Calculated properties

According to PBE+D3(BJ), ordered W0.75Mo0.25S2 in Imm2 has a hole mass (harmonic mean over directions) of 0.658 m_e. At the DFT-r2SCAN level, ordered Ba0.5Ca0.5ZrO3 in I-42m shows an electron effective mass of 0.97 m_e. At the revTPSS level, Ag2Se in P212121 (+1.5% biaxial strain in the (001) plane) shows a calculated band gap of 0.00 eV. Measurements on unstrained Ag2Se (P212121) find a band gap of 0.2 eV (polycrystal). According to DFT-PBEsol, Nb2Se5 in Pbam has a volume of 28.2 Å³/atom. According to HSEsol, a 2D sheet of BiIn2SbTe6 (uniaxial Δa/a0 = +1%, with a the shortest lattice vector) has a calculated smallest direct gap of 0.328 eV. According to DFT-r2SCAN, TiWO4 in I-4m2 (-1.5% biaxial strain in the (001) plane) has a strain normal to the (001) plane of 0.628 %. According to PW91, a 2D sheet of GeBi2Te4 (uniaxial Δa/a0 = +2%, with a the shortest lattice vector) has an ionization potential of 5.21 eV. At the DFT-PBEsol level, Ir2GeSi2 in I4/mmm (biaxial ε∥ = +2.25%, (001) plane) shows a volume of 16.2 Å³/atom.